First-principles data

According to SevenNet-l3i5 (machine-learned potential), Ti2V4TaNbSi8 (space group Amm2) (-2.4% uniaxial strain along [100]) (remark: doubtful: it relaxed to a cell whose proportions differ from the given one's by over 8%) has a volume of 14.4 Å3/atom.

According to PBE+D3(BJ), the niobium tantalum telluride NbTaTe₄ (space group R3m) (at 1.5 GPa) has a lattice parameter a of 3.603 Å, a c lattice constant of 39.56 Å, a mass density of 8.784 g/cc, a ⟨d_NN⟩ of 2.775 Å and an average Te-site bond length (3 nearest neighbors) of 2.776 Å.

In the lab, Cs (Im-3m) shows a volume of 110.45 Å³/atom (5 K, diffraction). At the DFT-PBE level, face-centered cubic cesium shows a volume of 88.7 Å3/atom.

At the DFT-PBEsol level, rock-salt sodium bromide ((001) in-plane biaxial strain of -3.6%) shows an electron band mass of 0.30 m_0.

According to rigid-ion Morse (force field), Mg₂TiGeO₆ (space group R3) has an elastic stiffness constant C44 of 59.90 GPa, a Voigt-Reuss-Hill Poisson ratio ν_VRH of 0.292, a polycrystalline longitudinal sound velocity of 8.190 km/s, a speed of sound (shear waves, polycrystal) of 4.437 km/s and a Debye temperature from elastic constants of 678.8 K.

At the GW (G0W0@PBE) level, beta-germanium telluride shows a theoretical minimum direct band gap of 0.452 eV.

According to HSE03, LaPbAlHfO₆ (space group F-43m) has a theoretical minimum direct band gap of 4.560 eV.

At the DFT-PBE level, Al₃BSb₄ (space group P-43m) (-3% [001] uniaxial strain) shows an E_strain of 4.588 meV per atom and a uniaxial stress (tension positive) of -1.791 GPa.

At the DFT-PBE level, the zirconium molybdenum oxide ZrMoO₅ (space group Pm) ((010) in-plane biaxial strain of -2%) (remark: doubtful) shows an electron band mass of 0.78 m_0.

According to RPBE, the tin germanide SnGe (space group Fmmm) has a density of states within about 0.2 eV of the Fermi energy of 0.398 states/eV per atom.

At the rVV10 level, PbZnSeTe (space group R3m) shows a theoretical bandgap of 0.74 eV.

At the DFT-r2SCAN level, Al₃As₂Sb (space group I-4m2) shows a ΔE_f of -0.48 eV atom⁻¹.